r2SCAN run on SrAg5 [P6/mmm, #191] finished: volume = 21.7 Å³ per atom; vs lab value: volume 21.29 Å³/atom (diffraction)
r²SCAN+rVV10 run on ordered Cs0.75K0.25Au [Im-3m, #229] finished: magnetic moment = 0.00 μB per atom
r2SCAN run on Ho2Ge2O7 [Fd-3m, #227] (remark: without LO-TO splitting) finished: highest zone-center phonon = 764 cm⁻¹
r2SCAN run on Sc4Se5 [I4/m, #87] finished: width of the clear window above the lowest plasmon = 0.00 eV, width of the hyperbolic range of photon energy = 0.00 eV, chroma C* = 10, lightness L* = 52, redness a* = -7, yellowness b* = -8
r²SCAN, from the optical spectrum run on LiAcBi2Te [P4/nmm, #129], wavelength: 633, thickness: 10 finished: plasma energy of the free electrons = 5.54 eV
r²SCAN+rVV10 run on Cu3Ga4Al [P4/mmm, #123] finished: density = 7.12 g/cm³, energy above competing phases = 30 meV/atom, cohesive energy = 3.64 eV/atom, states at Fermi level = 0.27 per eV per atom
r²SCAN, of the electrons alone, at long wavelengths run on TiO2(B) [C2/m, #12] finished: refractive index = 2.352, birefringence = 0.057; vs lab value: TiO2 (phase not stated): refractive index 2.72 (powder, at 589 nm, pigment), size of the birefringence 0.287 (single crystal)
r²SCAN+rVV10 run on LuZr2N [R3m] finished: formation energy = -1.00 eV per atom
r2SCAN run on AgAlGeSe4 [I-4, #82] finished: formation energy = -0.55 eV per atom
G0W0 from r²SCAN (with r²SCAN's spin-orbit coupling added) run on Ba2PI [R-3m, #166] finished: computed least direct gap by G0W0 with spin-orbit coupling = 2.33 eV, computed excess of the least direct gap over the band gap by G0W0 with spin-orbit coupling = 0.00 eV
anisotropic Eliashberg theory in PBEsol run on Ba2AgGa [Amm2, #38] finished: superconducting temperature by anisotropic Eliashberg theory = 2.3 K
HSE06 run on Tl3InCl4 [Im-3m, #229] finished: computed least direct gap = 1.91 eV